DFT-PBE run on Sr2Pb2As3Cl3 [#8] finished: cell volume per atom = 29.3 A^3/atom
CHGNet 0.3.0 (machine-learned potential) run on LiBO2 [P21/c], -0.75% uniaxial strain along [001] (remark: doubtful: it relaxed to a cell whose proportions differ from the given one's by over 8%) finished: cell volume per atom = 9.9 A^3/atom; vs measured: unstrained LiBO2 (P21/c): volume 9.26 Å³/atom (diffraction)
PET-OMat-S (machine-learned potential) run on ordered Sn0.125Si0.375Ge0.5 [#156], -0.5% biaxial strain in the (11-20) plane finished: cell volume per atom = 23.7 A^3/atom
DFT-PBE run on SiGe7 [Pmm2] finished: cell volume per atom = 23.6 A^3/atom
r²SCAN+D3(BJ) run on Cu2AuIn [#216], at 4 GPa finished: cell volume per atom = 14.9 A^3/atom
WC run on MoP [#187], -3% biaxial strain in the (0001) plane finished: cell volume per atom = 13.7 A^3/atom; vs measured: unstrained MoP (P-6m2): volume 14.35 Å³/atom (diffraction)
DFT-PBE run on ordered Zr0.5Ti0.5O2 [#113] finished: cell volume per atom = 11.9 A^3/atom
WC run on TiTaCN [#123] finished: cell volume per atom = 10.3 A^3/atom
DFT-PBEsol run on Ti4FeS8 [#12], at 10 GPa finished: cell volume per atom = 14.6 A^3/atom; vs measured: Ti4FeS8 (C2/m) at ambient pressure: volume 17.82 Å³/atom (diffraction)
PET-MAD-S 1.6 (machine-learned potential) run on cubic LaAlO3 finished: cell volume per atom = 10.8 A^3/atom; vs measured: volume 11.08 Å³/atom (diffraction)
rigid-ion Morse (force field) run on ordered Mg0.5Zn0.5O [#8], at 3 GPa finished: cell volume per atom = 11.6 A^3/atom
DFT-r2SCAN run on TaNb3V2N6 [#156] finished: cell volume per atom = 10.1 A^3/atom